Within DFT (PBE), S incorporated on the N sublattice (S(N)) in In3NPAs in No. 156 (on 1 of 4 sublattice sites) is found to have a density of states within about 0.4 eV of the Fermi level of 0.102 states/eV per atom. Within DFT (PBE), Sc substituting for Nb in NbWS4 in P-6m2 (1 in 4) is found to have a density of states within about 0.4 eV of the Fermi level of 0.273 states/eV per atom. Within DFT (PBE), a neutral vacant Te site (Vac(Te)) in 1T-platinum ditelluride (27 atoms per supercell) is found to have a density of states within about 0.4 eV of the Fermi level of 0.411 states/eV per atom. A neutral Pt vacancy in C15 CaPt2 in Fd-3m (24-atom cell) was studied in DFT (PBEsol), where its density of states within about 0.4 eV of the Fermi level equals 0.604 states/eV per atom. Hf2Zr3TiC2N4 in Amm2 was studied in revTPSS (remark: doubtful: the k-mesh, or the interpolation on it, may be too coarse), where its density of states within about 0.4 eV of the Fermi level equals 0.286 states/eV per atom. Within DFT (PBEsol), a neutral vacant Hf site (Vac(Hf)) (site 2 of 2) in Hf4ZrC5 in No. 12 (30 atoms per supercell) is found to have a density of states within about 0.4 eV of the Fermi level of 0.289 states/eV per atom. B incorporated on the N sublattice (B(N)) in B1 zirconium nitride (on 1 of 16 sublattice sites) was studied in DFT-LDA, where its density of states within about 0.4 eV of the Fermi level equals 0.320 states/eV per atom. Within GFN1-xTB (tight binding), Mo3TaS6Se2 in P3m1 (remark: doubtful: it relaxed to a cell whose proportions differ from the given one's by over 8%) is found to have a density of states within about 0.4 eV of the Fermi level of 0.231 states/eV per atom. Within r2SCAN meta-GGA, a neutral interstitial He atom (He(i)) in Ge5C in No. 156 (24 atoms per supercell) is found to have a density of states within about 0.4 eV of the Fermi level of 0.086 states/eV per atom. Within r2SCAN meta-GGA, Zr substituting for Hf (site 1 of 2) in Hf3TiN4 in Pmmm (1 in 12) is found to have a density of states within about 0.4 eV of the Fermi level of 0.327 states/eV per atom. Within DFT (PBE), TiNbCN in R3m is found to have a density of states within about 0.4 eV of the Fermi level of 0.356 states/eV per atom. Within optB88-vdW, a neutral interstitial O atom (O(i)) in Ti2MoSi6 in No. 21 (36 atoms per supercell) is found to have a density of states within about 0.4 eV of the Fermi level of 0.318 states/eV per atom. A neutral interstitial H atom (H(i)) in W2CuAl5 in No. 123 (32 atoms per supercell) was studied in r2SCAN meta-GGA, where its density of states within about 0.4 eV of the Fermi level equals 0.153 states/eV per atom. Within r2SCAN meta-GGA, Cd incorporated on the Al sublattice (Cd(Al)) (next to 8 Al and 4 Ga) in GaAl in No. 6 (on 1 of 16 sublattice sites) (remark: doubtful) is found to have a density of states within about 0.4 eV of the Fermi level of 0.322 states/eV per atom. WReO6 in P4/mmm was studied in PBE+rVV10L, where its density of states within about 0.4 eV of the Fermi level equals 0.168 states/eV per atom. SrRuO3 in Imma was studied in DFT (PBEsol), where its density of states within about 0.4 eV of the Fermi level equals 0.529 states/eV per atom, its spin polarisation near the Fermi level equals -21.11 % and its largest spin moment on one atom equals 0.948 μB. Measurements on SrRuO3 (Pnma) find an ordered moment of 1.4 μB (for Ru, neutron powder diffraction). Within r2SCAN meta-GGA, Ta incorporated on the Nb sublattice (Ta(Nb)) in NbMoCo4 in No. 216 (on 1 of 4 sublattice sites) is found to have a density of states within about 0.4 eV of the Fermi level of 1.594 states/eV per atom. As incorporated on the Te sublattice (As(Te)) (site 3 of 5) in Ge2InSbTe5 in No. 156 (on 1 of 20 sublattice sites) was studied in r2SCAN meta-GGA, where its density of states within about 0.4 eV of the Fermi level equals 0.242 states/eV per atom. Ta2WNb2MoC3N3 in No. 8 was studied in r2SCAN+rVV10, where its density of states within about 0.4 eV of the Fermi level equals 0.291 states/eV per atom. Neutral antisite Si on the Ir sublattice (Si(Ir)) in Ti3IrSi4 in No. 6 (32 atoms per supercell) was studied in DFT (PBEsol), where its density of states within about 0.4 eV of the Fermi level equals 0.559 states/eV per atom. Zn incorporated on the In sublattice (Zn(In)) (next to 10 In and 2 Sn) in In3Sn in No. 65 (on 1 of 24 sublattice sites) was studied in DFT (PBE) (remark: doubtful), where its density of states within about 0.4 eV of the Fermi level equals 0.445 states/eV per atom. Within DFT (PBE), InGaSb2 in No. 8 is found to have a density of states within about 0.4 eV of the Fermi level of 0.412 states/eV per atom. Within DFT (PBE), NaAlGe in No. 129 is found to have a density of states within about 0.4 eV of the Fermi level of 0.155 states/eV per atom. P incorporated on the S sublattice (P(S)) in NbSSe in No. 160 (25% P doping) was studied in PBE+D3(BJ), where its density of states within about 0.4 eV of the Fermi level equals 0.600 states/eV per atom.